First-principles data

## marcasite FeS2 in Pnnm, at 5 GPa
PET-OMAD-S (machine-learned potential) results
mean atomic volume: 13 A^3/atom
experimental value: FeS2 (Pnnm) at ambient pressure: volume 13.61 Å³/atom (diffraction)

## half-Heusler VFeSb, cell parameters taken from NbFeSb
TPSS results
net magnetization: 0.0 μ_B/atom

## TaTi2C2N in P-3m1
DFT-LDA results
DOS near EF (about ±0.2 eV): 0.344 states/eV per atom

## α-aluminum hydride, biaxially strained by +2% in the (10-10) plane
r2SCAN meta-GGA results
mean atomic volume: 9 A^3/atom
experimental value: unstrained AlH3 (Pnnm): volume 9.52 Å³/atom (293 K, diffraction)

## D022 titanium trialuminide in I4/mmm
GGA-PBEsol results
elastic constant C13: 48.83 GPa
elastic constant C33: 227.2 GPa
elastic constant C44: 98.19 GPa
νH: 0.176
longitudinal sound velocity vl (polycrystalline): 8.261 km/s
transverse acoustic velocity vT in polycrystalline form: 5.180 km/s
experimental value: C13 45.5 GPa (tetragonal, single crystal), C33 217.5 GPa (tetragonal, single crystal), C44 92 GPa (tetragonal, single crystal), Poisson's ratio 0.196 (ultrasonic pulse echo)

## rock-salt LiCl in Fm-3m
PET-OMAD-S (machine-learned potential) results
νH: 0.221
longitudinal sound velocity vl (polycrystalline): 5.484 km/s
transverse acoustic velocity vT in polycrystalline form: 3.283 km/s
Debye temperature derived from elastic moduli: 427.1 K
experimental value: Poisson's ratio 0.248 (rock salt, 295 K, Hill average of measured single-crystal constants, ultrasonic pulse), longitudinal speed of sound 5.273 km/s (rock salt, 295 K, Hill average of single-crystal constants, ultrasonic pulse), transverse speed of sound 3.046 km/s (rock salt, 295 K, Hill average of measured single-crystal constants, ultrasonic pulse), Debye temperature 422 K (calorimetric, limit T to 0 K)

## BeTe in F-43m
GLLB-SC results
hole eff. mass (directional harmonic avg.): 0.295 m0

## Ga2AlAs3 in I-4m2, +0.75% uniaxial deformation along [100]
PET-MAD-S 1.6 (machine-learned potential) results
orientation-averaged phonon thermal conductivity at 300 K: 32.06 W m⁻¹ K⁻¹
κL (⊥ c, 300 K): 35.88 W m⁻¹ K⁻¹
c-axis component of the lattice thermal conductivity tensor at 300 K: 24.44 W m⁻¹ K⁻¹
average lattice thermal conductivity of the isotopically pure crystal at 300 K: 32.63 W m⁻¹ K⁻¹

## beta-sodium azide, biaxially strained by -1.6% in the (0001) plane
GGA-PBEsol results
total energy per atom referenced to zero strain: 1.257 meV/atom
mean in-plane stress σ∥ (positive = tensile): -0.646 GPa

## AlB2-type yttrium diboride
GGA-PBE results
basal-plane ρλ: 10.57 10⁻¹⁶ Ω m²
ρλ along the c-axis: 14.54 10⁻¹⁶ Ω m²

## ordered Cd0.25Zn0.75O in P-43m, cell parameters taken from MgZn3O4
GGA-PBE results
average electron effective mass: 0.08 m0

## Sr2HgN2 in I4/mmm
GGA-PBEsol results
crystal density: 6.794 g/cm^3
average nearest-neighbor distance: 2.217 Å
unit cell dimension a: 3.832 Å
c: 13.44 Å
mean Hg-site bond distance (CN = 2): 2.047 Å